Within PBE, TaW3 (Cmmm, #65) is found to have a density of states within about 0.2 eV of the Fermi level of 0.386 states/eV per atom and a mean Fermi velocity of 7.178 10⁵ m/s.
rock-salt SnAs (Fm-3m) was studied in PBE+rVV10L, where its density of states within about 0.2 eV of the Fermi level equals 0.330 states/eV per atom, its mean Fermi velocity equals 14.47 10⁵ m/s, its Drude plasma energy (mean over directions) equals 8.705 eV and its resistivity times mean free path, ρλ (mean over directions) equals 9.478 10⁻¹⁶ Ω m².
antiperovskite Ti3InC was studied in rev-vdW-DF2, where its density of states within about 0.2 eV of the Fermi level equals 0.709 states/eV per atom, its shear modulus (Hill average) equals 90.12 GPa, its Young's modulus (Hill average) equals 225.7 GPa, its elastic constant C11 equals 297.7 GPa, its elastic constant C12 equals 78.84 GPa and its elastic constant C44 equals 79.12 GPa.
D03 Cu3Al (P = 20 GPa) was studied in PBEsol, where its density of states within about 0.2 eV of the Fermi level equals 0.251 states/eV per atom, its mean Fermi velocity equals 11.96 10⁵ m/s, its Drude plasma energy (mean over directions) equals 9.495 eV and its resistivity times mean free path, ρλ (mean over directions) equals 6.667 10⁻¹⁶ Ω m².
NiAgRu2 (P4/mmm, #123) was studied in LDA, where its density of states within about 0.2 eV of the Fermi level equals 1.245 states/eV per atom and its mean Fermi velocity equals 3.271 10⁵ m/s.
Within AM05, fluorite-type PtAl2 (Fm-3m) (at 4.5 GPa) is found to have a density of states within about 0.2 eV of the Fermi level of 0.383 states/eV per atom and a mean Fermi velocity of 10.08 10⁵ m/s.
W3Nb2 (I4/mmm, #139) was studied in AM05, where its density of states within about 0.2 eV of the Fermi level equals 0.507 states/eV per atom.
Within PBEsol, TiGe (P-3m1) is found to have a density of states within about 0.2 eV of the Fermi level of 1.170 states/eV per atom, a mean Fermi velocity of 3.261 10⁵ m/s, a Drude plasma energy (mean over directions) of 5.166 eV, a Drude plasma energy (in the basal plane) of 5.866 eV, a Drude plasma energy (along c) of 3.354 eV and a resistivity times mean free path, ρλ (mean over directions) of 7.708 10⁻¹⁶ Ω m².
Within PBEsol+SOC, HfZrSiN3 (I4mm, #107) is found to have a density of states within about 0.2 eV of the Fermi level of 0.134 states/eV per atom.
Within r²SCAN, HfNbC2 (P-3m1, #164) is found to have a density of states within about 0.2 eV of the Fermi level of 0.299 states/eV per atom, a mean Fermi velocity of 5.833 10⁵ m/s, a Drude plasma energy (mean over directions) of 4.760 eV, a Drude plasma energy (in the basal plane) of 4.909 eV, a Drude plasma energy (along c) of 4.447 eV and a resistivity times mean free path, ρλ (mean over directions) of 13.44 10⁻¹⁶ Ω m².
SrSn2Si2 (P-3m1, #164) was studied in PBEsol, where its density of states within about 0.2 eV of the Fermi level equals 0.262 states/eV per atom, its Drude plasma energy (mean over directions) equals 4.054 eV, its Drude plasma energy (in the basal plane) equals 4.676 eV, its Drude plasma energy (along c) equals 2.360 eV, its resistivity times mean free path, ρλ (mean over directions) equals 25.55 10⁻¹⁶ Ω m² and its resistivity times mean free path, ρλ (in the basal plane) equals 19.87 10⁻¹⁶ Ω m².
Within PW91, WNbC (R3m) (on the lattice of WMoC) is found to have a density of states within about 0.2 eV of the Fermi level of 0.575 states/eV per atom and a mean Fermi velocity of 5.480 10⁵ m/s.
AgLa (Pm-3m, #221) was studied in PBEsol, where its density of states within about 0.2 eV of the Fermi level equals 1.047 states/eV per atom, its mean Fermi velocity equals 4.761 10⁵ m/s, its elastic constant C11 equals 62.70 GPa, its elastic constant C12 equals 55.10 GPa, its elastic constant C44 equals 24.48 GPa and its Drude plasma energy (mean over directions) equals 5.215 eV. Experimentally, it has a C11 of 60.3 GPa (270 K, elastic constant measurement), a C12 of 43.2 GPa (270 K, elastic constant measurement) and a C44 of 20.9 GPa (270 K, elastic constant measurement).
Within WC, MgAgSb (F-43m) is found to have a density of states within about 0.2 eV of the Fermi level of 0.160 states/eV per atom and a mean Fermi velocity of 7.148 10⁵ m/s.
Within LDA, PtGe (P6_3/mmc, #194) (fixed PtSn cell) is found to have a density of states within about 0.2 eV of the Fermi level of 0.531 states/eV per atom and a mean Fermi velocity of 6.789 10⁵ m/s.
Within PBE, Ta2CSi (Pmm2, #25) (fixed W2CSi cell) is found to have a density of states within about 0.2 eV of the Fermi level of 0.586 states/eV per atom and a mean Fermi velocity of 3.616 10⁵ m/s.
O3-NaTiO2 was studied in LDA, where its density of states within about 0.2 eV of the Fermi level equals 0.464 states/eV per atom and its mean Fermi velocity equals 3.356 10⁵ m/s.
Within PBEsol, TaGa3 (I4/mmm, #139) (+2.4% equibiaxial strain in (001), other strain components zero) is found to have a density of states within about 0.2 eV of the Fermi level of 0.239 states/eV per atom, a Drude plasma energy (mean over directions) of 2.793 eV, a Drude plasma energy (in the basal plane) of 2.875 eV, a Drude plasma energy (along c) of 2.621 eV, a resistivity times mean free path, ρλ (mean over directions) of 32.30 10⁻¹⁶ Ω m² and a resistivity times mean free path, ρλ (in the basal plane) of 33.11 10⁻¹⁶ Ω m².
epsilon-Ti2N (+3.6% equibiaxial strain in (001), other strain components zero) was studied in AM05, where its density of states within about 0.2 eV of the Fermi level equals 0.503 states/eV per atom.
TiTa2N3 (P-6m2, #187) was studied in LDA, where its density of states within about 0.2 eV of the Fermi level equals 0.414 states/eV per atom.
AlB2-type VB2 (P6/mmm) (at 15 GPa) was studied in PBE, where its density of states within about 0.2 eV of the Fermi level equals 0.381 states/eV per atom, its mean Fermi velocity equals 5.170 10⁵ m/s, its shear modulus (Hill average) equals 275.6 GPa, its Young's modulus (Hill average) equals 652.0 GPa, its elastic constant C11 equals 779.9 GPa and its elastic constant C12 equals 154.9 GPa. When VB2 (P6/mmm) at ambient pressure is measured, the Young's modulus is 510 GPa.
face-centered cubic Ti (+1.6% equibiaxial strain in (111), other strain components zero) was studied in r²SCAN, where its density of states within about 0.2 eV of the Fermi level equals 1.615 states/eV per atom, its mean Fermi velocity equals 3.335 10⁵ m/s, its Drude plasma energy (mean over directions) equals 5.410 eV, its Drude plasma energy (in the basal plane) equals 5.423 eV, its Drude plasma energy (along c) equals 5.382 eV and its resistivity times mean free path, ρλ (mean over directions) equals 6.211 10⁻¹⁶ Ω m². In the lab, unstrained Ti (P63/mmc) shows a plasma energy of 2.52 eV (Drude fit by eye to infrared optical constants).
alpha-Zr (P6_3/mmc, #194) ((0001)-plane biaxial strain: -1%) was studied in r²SCAN, where its density of states within about 0.2 eV of the Fermi level equals 0.848 states/eV per atom, its mean Fermi velocity equals 3.386 10⁵ m/s, its Drude plasma energy (mean over directions) equals 3.989 eV, its Drude plasma energy (in the basal plane) equals 3.816 eV, its Drude plasma energy (along c) equals 4.314 eV and its resistivity times mean free path, ρλ (mean over directions) equals 14.66 10⁻¹⁶ Ω m².
MgAg2Al (Fm-3m) was studied in PBEsol, where its density of states within about 0.2 eV of the Fermi level equals 0.209 states/eV per atom, its mean Fermi velocity equals 12.96 10⁵ m/s, its shear modulus (Hill average) equals 35.32 GPa, its Young's modulus (Hill average) equals 94.13 GPa, its elastic constant C11 equals 112.0 GPa and its elastic constant C12 equals 84.53 GPa.
CoCuAl3 (P3m1) was studied in r²SCAN, where its density of states within about 0.2 eV of the Fermi level equals 0.248 states/eV per atom, its shear modulus (Hill average) equals 93.54 GPa, its Young's modulus (Hill average) equals 228.3 GPa, its elastic constant C11 equals 255.5 GPa, its elastic constant C12 equals 81.80 GPa and its elastic constant C13 equals 62.37 GPa.
Ca2N (R-3m) (+1.5% biaxial strain in the (0001) plane) was studied in PBEsol, where its density of states within about 0.2 eV of the Fermi level equals 0.313 states/eV per atom, its mean Fermi velocity equals 4.459 10⁵ m/s, its Drude plasma energy (mean over directions) equals 2.639 eV, its Drude plasma energy (in the basal plane) equals 3.165 eV, its Drude plasma energy (along c) equals 0.929 eV and its resistivity times mean free path, ρλ (mean over directions) equals 31.86 10⁻¹⁶ Ω m². In the lab, unstrained Ca2N (R-3m) shows a plasma energy of 2.78 eV (Drude-Lorentz fit to reflectivity).
Within TPSS, NiSe (P6_3/mmc, #194) (fixed NiS cell) is found to have a density of states within about 0.2 eV of the Fermi level of 0.540 states/eV per atom, a mean Fermi velocity of 4.471 10⁵ m/s and a largest spin moment on one atom of 0.000 μB.
ZrTi2C3 (P-3m1) was studied in PBE, where its density of states within about 0.2 eV of the Fermi level equals 0.152 states/eV per atom.
L12 LuPt3 (Pm-3m, #221) was studied in PBEsol, where its density of states within about 0.2 eV of the Fermi level equals 0.674 states/eV per atom, its mean Fermi velocity equals 3.944 10⁵ m/s, its Drude plasma energy (mean over directions) equals 4.910 eV and its resistivity times mean free path, ρλ (mean over directions) equals 10.34 10⁻¹⁶ Ω m².
Within PBEsol, HfPt2Sn (Fm-3m, #225) is found to have a density of states within about 0.2 eV of the Fermi level of 0.509 states/eV per atom, a mean Fermi velocity of 6.471 10⁵ m/s, an elastic constant C11 of 169.9 GPa, an elastic constant C12 of 180.7 GPa and an elastic constant C44 of 49.42 GPa.
AlB2-type NbB2 (P6/mmm) was studied in PBEsol, where its density of states within about 0.2 eV of the Fermi level equals 0.339 states/eV per atom, its mean Fermi velocity equals 8.239 10⁵ m/s, its Drude plasma energy (mean over directions) equals 8.503 eV, its Drude plasma energy (in the basal plane) equals 8.349 eV, its Drude plasma energy (along c) equals 8.801 eV and its resistivity times mean free path, ρλ (mean over directions) equals 6.062 10⁻¹⁶ Ω m².
TiWN (P3m1, #156) (fixed TiWC cell) was studied in r²SCAN, where its density of states within about 0.2 eV of the Fermi level equals 0.449 states/eV per atom, its mean Fermi velocity equals 5.247 10⁵ m/s, its Drude plasma energy (mean over directions) equals 5.447 eV, its Drude plasma energy (in the basal plane) equals 5.279 eV, its Drude plasma energy (along c) equals 5.768 eV and its resistivity times mean free path, ρλ (mean over directions) equals 9.776 10⁻¹⁶ Ω m².